{"formula": "tetragonal ReCaBa2S6", "sg": "#87", "xc": "PET-OMat-S (machine-learned potential)", "volume [Å³/atom]": 25}
{"formula": "cubic BiInIr", "sg": "#216", "case": "Si at the Bi position (Si(Bi)), substitution level 1/8", "xc": "vdW-DF-C09", "density of states within about 0.4 eV of the Fermi level [states/eV per atom]": 0.479}
{"formula": "NbWMo2Se8", "sg": "P-6m2", "case": "As substituting for Se (site 4 of 4), 1 in 24", "xc": "DFT-LDA", "remark": "doubtful: it includes the strain energy of another functional's geometry", "substitution energy [eV]": 1.5}
{"formula": "cubic calcium fluoride(111) surface", "case": "12.6 Å thick layer", "xc": "HSE06@PBE", "calculated smallest direct gap [eV]": 8.995, "observed": "bulk CaF2 (Fm-3m): smallest direct gap 12.1 eV (far-UV reflectance)"}